Crystal	Symmetry	System	Theory	Remark	Result	lab value
rock-salt sodium chloride (001) surface	Fm-3m, no. 225	8.4 Å thick	PBEsol+D3(BJ)	-	theoretical bandgap energy 5.15 eV	bulk NaCl (cubic, Fm-3m): band gap = 8.8 eV
orthorhombic TiHf2NbO8	Cmm2, no. 35	neutral hafnium monovacancy (V(Hf)) (site 1 of 2), relative to the pure elements, supercell of 24 atoms	DFT (r2SCAN)	doubtful	formation enthalpy 10.57 eV	-
trigonal Ti2Ni3Cu (11-20) surface	P-3m1, no. 164	8.3 Å thick	optB86b-vdW	doubtful: it includes the strain energy of another functional's geometry	surface energy γ 2.09 J/m2	-
triclinic K2Cu3Se4O12	P-1, no. 2	-	DFT (r2SCAN)	-	length of lattice vector a 5.432 Å; cell length b 7.244 Å; cell parameter along the c axis 8.378 Å	-
Mn4GaGe	Cmcm	-	SevenNet-l3i5 (machine-learned potential)	doubtful: the cell and its end members may not have kept one structure	alloy formation enthalpy from the I4/mmm parent compounds Mn2Ge and Mn2Ga -6.981 meV per atom	-
MgLaCu2	P63/mmc	(10-10) surface, 4.0 Å film	DFT (r2SCAN)	-	mean NN distance 2.609 Å; film thickness t from the outermost nuclear positions 3.016 Å; closest atom–atom distance 2.534 Å	-
tetragonal MnFeAl (110) surface	I4mm, no. 107	9.4 Å thick	HSE12	-	net magnetic moment μ 2.00 μB per atom	-
triclinic NaMg7C12	P1, no. 1	middle one of the dopant pairs	DFT-LDA	doubtful: it includes the strain energy of another functional's geometry	E(pair) − E(isolated defects) -0.017 eV	-
ZnPS3	R-3	sheet, 4 layers	r²SCAN+rVV10	-	CBM depth below vacuum 3.72 eV	-
orthorhombic Ta2Nb3	Fmmm, no. 69	-	PET-MAD-S 1.6 (machine-learned potential)	-	atomic volume 18.2 Å3/atom	-
monoclinic Mo2S3Te	C2/m, no. 12	-	DFT-LDA	doubtful	effective mass of electrons 0.85 mₑ	-
orthorhombic Ca2MgCu3Sn4	C222, no. 21	lithium incorporated on the copper sublattice (Li(Cu)) (8-fold site), 1 out of 9	DFT (r2SCAN)	doubtful: it includes the strain energy of another functional's geometry	substitutional energy -0.59 eV	-
HfVO4	P2/c	neutral Li interstitial, 24-atom cell	OFR2	-	theoretical largest eigenvalue gap in the neighborhood of the Fermi level 1.570 eV; theoretical E_LUMO − E_HOMO 0.000 eV	-
cubic MnAl (manganese aluminum)	Pm-3m, no. 221	rhenium incorporated on the aluminum sublattice (Re(Al)), 1 out of 16	HISS	doubtful	total spin magnetic moment of the cell 61.46 Bohr magnetons	-
rhombohedral Y6ScGaN8	R-3m, no. 166	neutral interstitial lithium atom (Li(i)), relative to the pure elements, supercell of 48 atoms	DFT (r2SCAN)	-	formation enthalpy 1.51 eV	-
monoclinic Sc2RhGeSi (001) surface	C2/m, no. 12	8.4 Å thick	DFT (PBEsol)	-	theoretical bandgap energy 0.00 eV	-
Ca2Ge3O8	C2/m	-	DFT (PBEsol)	-	GH 61.68 GPa; VRH Young's modulus 161.5 GPa; ν_VRH 0.309; speed of sound (longitudinal, polycrystalline) 6.913 km/s; transverse sound velocity vt of the polycrystalline aggregate 3.633 km/s	-
cubic NbRh3 (111) surface	Pm-3m, no. 221	6.7 Å thick	r²SCAN+SOC	-	surface energy γ 2.57 J/m2	-
tetragonal NaLiPo	P4/nmm, no. 129	neutral polonium monovacancy (V(Po)), supercell of 24 atoms	WC	doubtful	theoretical largest eigenvalue gap in the neighborhood of the Fermi level 0.223 eV	-
Ba2Pt3Ga	Pmm2	Ge substituting for Ga, 1 in 4	r²SCAN+SOC	-	mean density of states in a window of roughly ±0.4 eV centred on EF 0.485 states/eV per atom	-
tetragonal Ta4FeP	P4/mcc, no. 124	niobium incorporated on the tantalum sublattice (Nb(Ta)), 1 out of 16	hybrid DFT (HSE06)	-	substitutional energy 0.03 eV	-
triclinic AlIn3Ga6P10	P1, no. 1	-	MACE-MPA-0+D3(BJ) (machine-learned potential)	-	E_form -0.34 eV/atom	-
monoclinic Cu2SiS3	Cc, no. 9	-	HSEsol	-	theoretical bandgap energy 2.41 eV	band gap = 2.56 eV (powder)
Fe7Ni2	-	(0001)-cut slab, roughly 7 Å in thickness, a {111} face of the cubic parent, outermost iron substituted with ruthenium	HISS	-	theoretical bandgap energy 0.00 eV	-